Computed values

With DFT (PBE), we obtain for Co2AgAl2 (I4/mmm) a volume of 13.6 Å³ per atom.
With PET-MAD-S 1.6 (machine-learned potential), we obtain for GeSi2N4 (No. 6) (-0.8% biaxial strain in the (001) plane) a volume of 10.9 Å³ per atom.
Calculations on Ir2Mn5Mo (No. 38) (+1.6% biaxial strain in the (010) plane) with DFT (PBEsol) yield a volume of 12.3 Å³ per atom.
Experimentally, HFeO2 (Cmc21) has a volume of 9.31 Å³/atom (diffraction). With DFT (PBEsol), we obtain for HFeO2 (No. 15) a volume of 8.6 Å³ per atom.
In experiments on unstrained TlBr (Pm-3m), the volume is 31.52 Å³/atom (diffraction). Calculations on rock-salt thallium bromide (No. 225) (-1.2% uniaxial strain along [001]) with DFT (PBEsol) yield a volume of 35.0 Å³ per atom.
Experiment gives CO2 (Pa-3) at ambient pressure a volume of 14.82 Å³/atom (150 K, diffraction). With DFT (LDA), we obtain for carbon dioxide (No. 180) (at 12 GPa) a volume of 7.6 Å³ per atom.
Calculations on delafossite PdCoO2 (R-3m) (+2% biaxial strain in the (0001) plane) with PET-OMAD-S (machine-learned potential) yield a volume of 10.4 Å³ per atom.
Calculations on CuCoSbP (No. 156) (-1% biaxial strain in the (11-20) plane) with RPBE yield a volume of 16.3 Å³ per atom.
With rev-vdW-DF2, we obtain for ReWS2Te2 (No. 31) a volume of 21.6 Å³ per atom.
With DFT (PBEsol), we obtain for Pd3Co11 (No. 156) a volume of 11.5 Å³ per atom.
Calculations on Fe5MnSe6 (No. 164) with MACE-MPA-0 (machine-learned potential) yield a volume of 16.4 Å³ per atom.
With DFT (PBE), we obtain for CrTi3Zr3N7 (No. 8) a volume of 10.7 Å³ per atom.
Calculations on Nb2ZrPb3O9 (No. 25) with SevenNet-l3i5 (machine-learned potential) yield a volume of 14.4 Å³ per atom.
Calculations on GaB5N3P3 (No. 38) with r²SCAN+D3(BJ) yield a volume of 13.2 Å³ per atom.
Calculations on Tl3IrF6 (Fm-3m) with DFT (PBE) yield a volume of 20.0 Å³ per atom.
With GFN1-xTB (tight binding), we obtain for ordered Ge0.5Si2.5N4 (No. 6) (-2% biaxial strain in the (001) plane) a volume of 11.3 Å³ per atom.